| Crystal | Symmetry | Method | Mean atomic volume of the MLFF-optimized structure [A^3/atom] | MLIP formation energy (MLIP-relaxed structures) [eV/atom] | ΔE_MLIP vs. competing phases (all phases MLIP-relaxed) [meV/atom] | lab value |
|---|---|---|---|---|---|---|
| AgSe | No. 14 | the learned potential PET-MAD, at its own relaxed structure and not DFT's | 23.72 | -0.080 | 44 | - |
| Ga | Immm | the learned potential PET-MAD, at its own relaxed structure and not DFT's | 19.97 | 0.014 | 14 | Ga (Cmcm): volume = 18.68 Å³/atom (257 K, diffraction) |
| CuNbO3 | No. 2 | the learned potential PET-MAD, at its own relaxed structure and not DFT's | 13.44 | -2.137 | 28 | CuNbO3 (C2/m): volume = 13.54 Å³/atom (diffraction) |
| La3Ge2 | No. 129 | the learned potential PET-MAD, at its own relaxed structure and not DFT's | 30.54 | -0.762 | 142 | - |
| Mo5P3 | No. 140 | the learned potential PET-MAD, at its own relaxed structure and not DFT's | 13.95 | -0.367 | 157 | - |
| Cu2TiSe3 | No. 11 | the learned potential PET-MAD, at its own relaxed structure and not DFT's | 20.24 | -0.724 | 49 | - |
| ScAs3S6 | No. 12 | the learned potential PET-MAD, at its own relaxed structure and not DFT's | 22.93 | -0.564 | 106 | - |
| Y2Ta2N5 | No. 63 | the learned potential PET-MAD, at its own relaxed structure and not DFT's | 12.49 | -1.602 | 54 | - |
| TlTaO3 | P4mm | the learned potential PET-MAD, at its own relaxed structure and not DFT's | 13.52 | -2.412 | 75 | - |
| Ge2NbO6 | No. 161 | the learned potential PET-MAD, at its own relaxed structure and not DFT's | 15.59 | -2.087 | 94 | - |
| Ba2Zn3Se5 | Cm | the learned potential PET-MAD, at its own relaxed structure and not DFT's | 27.06 | -1.398 | 99 | - |
| U2ReIr3 | No. 194 | the learned potential PET-OMATPES, at its own relaxed structure and not DFT's | 17.86 | -0.557 | 52 | - |